Compound; Space group; System; Functional; Remark; Result; expt.
Rb2(OH)I; P4mm; -; r2SCAN+rVV10; -; "dn_avg/dP 31.88 10⁻³ per GPa; largest stress-optical coefficient 8.50 per TPa; largest longitudinal-mode acousto-optic figure of merit 20.50 10⁻¹⁵ s³/kg; maximum n⁷p²/(ρv) for Brillouin scattering 167.5 10⁻⁹ m² s/kg"; -
Zr4N3Cl2; P-3m1; -; r2SCAN+D4; -; "ρ_calc 5.81 g/cc; energy above the convex hull of competing phases 41 meV atom⁻¹; DOS at the Fermi level 0.37 per eV per atom"; -
tetragonal lead hafnium oxide PbHfO3; #87; -; DFT-r2SCAN; -; "ρ_calc 8.46 g/cc; energy of cohesion 6.23 eV atom⁻¹"; -
rhombohedral indium niobium chloride InNbCl3; #148; -; r2SCAN+rVV10; -; volume 25.3 Å³ per atom; -
alpha-MoO3; #62; -; DFT-r2SCAN; -; "maximum zone-center phonon frequency without the nonanalytic correction 1059 cm⁻¹; frequency of the most intense Raman mode in the 120–400 cm⁻¹ range 277 cm⁻¹; differential Raman cross-section per unit volume of the most intense peak between 120 and 400 cm⁻¹ 572.7 10⁻⁹ per cm and steradian; integrated intensity of the strongest Raman peak between 120 and 400 cm⁻¹ relative to the whole spectrum 7 %; combined scattering efficiency of all Raman peaks from 120 to 400 cm⁻¹ (longitudinal optical phonons omitted) 2180.7 10⁻⁹ per cm and steradian"; highest zone-centre phonon = 996 cm⁻¹ (orthorhombic alpha, 300 K, micro-Raman)
cubic titanium indium oxide Ti3InO; #221; -; DFT-r2SCAN; -; E_form -1.25 eV atom⁻¹; -
Li3Hg5Bi; P-62m; -; DFT-PBEsol; -; "ρ_calc 10.75 g/cc; energy above the convex hull of competing phases 44 meV atom⁻¹; DOS at the Fermi level 0.27 per eV per atom"; -
monoclinic AlBO5Ti; #14; NSP calculation; r2SCAN+U; -; ρ_calc 3.78 g/cc; -
Ti3Al2O; P4132; -; r2SCAN with the coupling to phonons; -; Sommerfeld constant from r2SCAN with any spin-orbit coupling correction included 8.66 mJ/(mol K²); -
trigonal AuOs8Sb6Sn3Ta9; #157; (2-1-14)-oriented surface; DFT-r2SCAN; may be polar; surface energy 2.13 J m-2; -
AcN; R3m; -; optB86b-vdW; -; ρ_calc 9.53 g/cc; -
trigonal ordered Ge0.5Si0.5B19As19; #143; -; DFT-HSE06; -; "ρ_calc 5.20 g/cc; energy above the convex hull of competing phases 39 meV atom⁻¹"; -
AlSb; F-43m; temperature: 300; Boltzmann equation in r2SCAN+rVV10; -; "lattice thermal conductivity (κxx + κyy + κzz)/3 at 300 K (r2SCAN, BTE) 56.25 W/(m·K); smallest principal value of the lattice thermal conductivity tensor at 300 K from the Boltzmann transport equation with r²SCAN 56.25 W/(m·K); anisotropy factor κ_lat(max)/κ_lat(min) at T = 300 K from the BTE with the r2SCAN meta-GGA 1.00; mean phonon Γ/ω (r2SCAN+vdW, 300 K) 0.2 %; off-diagonal share of the lattice thermal conductivity at 300 K from r2SCAN Boltzmann transport 0.57 %"; thermal conductivity = 60 W/(m K) (298 K, lattice part)
cubic gallium tin sulfide Ga4SnS4; #205; -; HSEsol; -; static dielectric constant κ 10.7; -
Cs2SnH2F4; I4/mmm; -; r2SCAN+rVV10; -; E_form -2.13 eV atom⁻¹; -
monoclinic B2Be2O5; #9; -; DFT-r2SCAN; -; volume 7.0 Å³ per atom; -
rhombohedral C4NNb5; #160; -; r2SCAN with the coupling to phonons; -; γ (r2SCAN) 17.14 mJ/(mol K²); -
hexagonal ordered Ba0.5Sr1.5ScGaO5; #190; -; DFT-r2SCAN; -; E_form -3.03 eV atom⁻¹; -
hexagonal aluminum telluride AlTe; #194; carriers: electrons; a thermal average over PBEsol's bands (fitted to HSE06's, with spin-orbit coupling); -; n-type conductivity effective mass from HSE06 bands 0.432 m_0; -
tetragonal Pr2RuCd4 intermetallic; #129; -; DFT-r2SCAN; only rough, in a semimetal; intermediate-to-maximum principal plasma frequency ratio 1; -
orthorhombic PbPoSn2Te2; #62; (101)-oriented surface; r2SCAN+rVV10; -; surface energy 0.36 J m-2; -
tetragonal platinum indium tantalum oxide PtInTaO6; #102; -; DFT-r2SCAN; -; "shear modulus μ 88 GPa; Young's modulus (Y) 235 GPa"; -
BiMnO3; Cc; -; r2SCAN+U; -; "max. atomic moment 3.47 μ_B; magnetisation μ0M 0.75 T; Fermi-level spin polarization magnitude 100 %; energetic preference for ferromagnetism over the lowest-lying alternative ordering 56 meV per magnetic atom"; "BiMnO3 (monoclinic distorted perovskite, C2/c): saturation moment per atom = 0.72 μB (ceramic, 5 K, magnetometry); BiMnO3 (monoclinic perovskite, C2): ordered moment = 3.2 μB (for Mn, 20 K, neutron powder diffraction)"
Ni4VO4(PO4)F2; Cc; -; r2SCAN+U; -; "max. atomic moment 1.72 μ_B; magnetisation μ0M 0.00 T; energetic preference for ferromagnetism over the lowest-lying alternative ordering -6 meV per magnetic atom"; -